{"formula": "PbCsO6I", "sg": "P312", "xc": "r2SCAN", "volume per atom [Å³ per atom]": 19.4}
{"formula": "ordered Rb0.5Li0.5O3", "sg": "C2/m", "xc": "r2SCAN", "volume per atom [Å³ per atom]": 14.0}
{"formula": "YMg5", "sg": "Cmmm", "xc": "HSE12s", "volume per atom [Å³ per atom]": 24.7}
{"formula": "TiYBr6", "sg": "R3", "xc": "rVV10", "volume per atom [Å³ per atom]": 30.9}
{"formula": "PdGe", "sg": "P4/nmm", "xc": "optB88-vdW", "volume per atom [Å³ per atom]": 16.7, "expt.": "PdGe (Pnma): volume 15.75 Å³/atom (diffraction)"}
{"formula": "AgCuBa2N", "sg": "P4/mmm", "xc": "WC", "volume per atom [Å³ per atom]": 24.0}
{"formula": "PdPt2Cr", "sg": "P4/mmm", "xc": "r2SCAN", "volume per atom [Å³ per atom]": 14.7}
{"formula": "wurtzite MgSe", "case": "-0.75% biaxial strain parallel to (11-20)", "xc": "PBEsol", "volume per atom [Å³ per atom]": 26.0}
{"formula": "LiY5S8", "sg": "I-4", "xc": "MACE-MPA-0 (machine-learned potential)", "volume per atom [Å³ per atom]": 20.6}
{"formula": "PbZn2SrTeSe3", "sg": "Pm", "xc": "PET-OMAD-S (machine-learned potential)", "volume per atom [Å³ per atom]": 28.0}
{"formula": "Al2SrS2Se2", "sg": "Cccm", "xc": "SG4", "volume per atom [Å³ per atom]": 24.4}
{"formula": "Li4ZnN2", "sg": "R-3m", "xc": "r2SCAN", "volume per atom [Å³ per atom]": 10.2}
{"formula": "InSc2N3", "sg": "Immm", "case": "at a pressure of 5 GPa", "xc": "PBEsol", "volume per atom [Å³ per atom]": 11.4}
{"formula": "ScBaO3", "sg": "Pm-3m", "xc": "vdW-DF-cx", "volume per atom [Å³ per atom]": 14.4}
{"formula": "BaPd2", "sg": "P6/mmm", "xc": "optB88-vdW", "volume per atom [Å³ per atom]": 26.0}
{"formula": "Cs2PoBrCl5", "sg": "I4mm", "case": "+3% biaxial strain parallel to (100)", "xc": "LDA", "volume per atom [Å³ per atom]": 31.5}